Calculated properties

Calculations on B2 NiZr with LAK yield a heat of formation of -0.25 eV per atom. In experiments on NiZr (Cmcm), the formation enthalpy is -97.1 kJ/mol (powder, calorimetry).
With GGA-PBE, we obtain for tetragonal Mg2HfTiO6 in I4mm, no. 107 (remark: doubtful: it includes the strain energy of another functional's geometry) a heat of formation of -2.74 eV per atom.
With GGA-PBEsol, we obtain for tetragonal CsAgGe2Cl6 in P4/mmm, no. 123 a heat of formation of -0.89 eV per atom.
Calculations on orthorhombic CrNbO4 in Cmcm, no. 63 with GGA-PBE (remark: not the ground state; doubtful: it includes the strain energy of another functional's geometry) yield a heat of formation of -2.30 eV per atom.
With MACE-MPA-0 (machine-learned potential), we obtain for trigonal Ga2AlPAs2 in P3m1, no. 156 a heat of formation of -0.43 eV per atom.
Calculations on orthorhombic Sc2GaAl2As5 in Imm2, no. 44 with LDA yield a heat of formation of -0.57 eV per atom.
With PW91, we obtain for orthorhombic MgAgCu in Imma, no. 74 (remark: doubtful: it includes the strain energy of another functional's geometry) a heat of formation of -0.09 eV per atom.
Calculations on trigonal YScInN3 in P-3m1, no. 164 (P-3m1 ordering, 0% unlike pairs) with GGA-PBEsol yield a heat of formation of -1.25 eV per atom.
Calculations on Pd2InSb in Pmma with GGA-PBE yield a heat of formation of -0.39 eV per atom.
With r²SCAN, we obtain for tetragonal ordered ZnSe0.8Te0.2 in I-4m2, no. 119 (remark: doubtful: it includes the strain energy of another functional's geometry) a heat of formation of -0.77 eV per atom.
Calculations on cubic RbMgF3 in Pm-3m, no. 221 with LDA yield a heat of formation of -3.50 eV per atom.
Calculations on K3CoZn2F9 in C2/m with PBE+U yield a heat of formation of -2.78 eV per atom.
With r²SCAN, we obtain for Mg6CdZnS8 in Cmmm (remark: doubtful: it includes the strain energy of another functional's geometry) a heat of formation of -1.42 eV per atom.
With GGA-PBEsol, we obtain for CaAl2ZrO6 in P4/mmm a heat of formation of -3.03 eV per atom.
With GGA-PBEsol, we obtain for trigonal Hg2AsBr in P3m1, no. 156 (remark: doubtful: it includes the strain energy of another functional's geometry) a heat of formation of -0.07 eV per atom.
With MACE-MPA-0 (machine-learned potential), we obtain for Mg2CdZnSe4 in Cm a heat of formation of -0.96 eV per atom.
Calculations on monoclinic MgCd2ZnO4 in Pm, no. 6 with vdW-DF (remark: doubtful: it includes the strain energy of another functional's geometry) yield a heat of formation of -1.71 eV per atom.
Calculations on tetragonal HfNbW2Mo4 in P4/mmm, no. 123 with r²SCAN yield a heat of formation of -0.09 eV per atom.
Calculations on Mn2AlB2 MAB phase in Cmmm, no. 65 with AM05 (remark: doubtful: it includes the strain energy of another functional's geometry) yield a heat of formation of -0.55 eV per atom.
With PBE+U, we obtain for Li2Mn3AlO8 in P2/c a heat of formation of -2.34 eV per atom.
Calculations on rhombohedral LiInO2 in R-3m, no. 166 with r²SCAN yield a heat of formation of -1.86 eV per atom.
Calculations on trigonal Hg3Zn3S5Se in P3m1, no. 156 with LDA (remark: doubtful: it includes the strain energy of another functional's geometry) yield a heat of formation of -0.54 eV per atom.
With LDA, we obtain for AuPO2 in R-3m a heat of formation of -0.52 eV per atom.
With GGA-PBE, we obtain for tetragonal CdNiPCl in I-4m2, no. 119 a heat of formation of -0.03 eV per atom.
Calculations on trigonal HfPtSSe3 in P3m1, no. 156 with PET-OMAD-S (machine-learned potential) (remark: doubtful: it includes the strain energy of another functional's geometry) yield a heat of formation of -0.93 eV per atom.
Calculations on SrSc2HfO6 in R32 with GGA-PBEsol yield a heat of formation of -3.29 eV per atom.
With GGA-PBEsol, we obtain for rhombohedral ordered Nb0.5Ta0.5C in R3m, no. 160 a heat of formation of -0.02 eV per atom.
Calculations on rhombohedral BaCaPt3O8 in R3m, no. 160 with SevenNet-0 (machine-learned potential) yield a heat of formation of -1.29 eV per atom.
Calculations on orthorhombic Au2GeS3 in Imm2, no. 44 with LDA (remark: doubtful: it includes the strain energy of another functional's geometry) yield a heat of formation of -0.11 eV per atom.
Calculations on orthorhombic In5PAs2Sb2 in Imm2, no. 44 with SevenNet-l3i5 (machine-learned potential) yield a heat of formation of -0.18 eV per atom.
With GGA-PBEsol, we obtain for monoclinic ordered In0.5Al1.5O3 in C2/m, no. 12 a heat of formation of -2.62 eV per atom.
With PBE+U, we obtain for tetragonal MgCr2O4 in I41/amd, no. 141 a heat of formation of -2.63 eV per atom. Measurements on MgCr2O4 (Fd-3m) find a formation enthalpy of -1778 kJ/mol (298 K, Kubaschewski's thermochemical tables).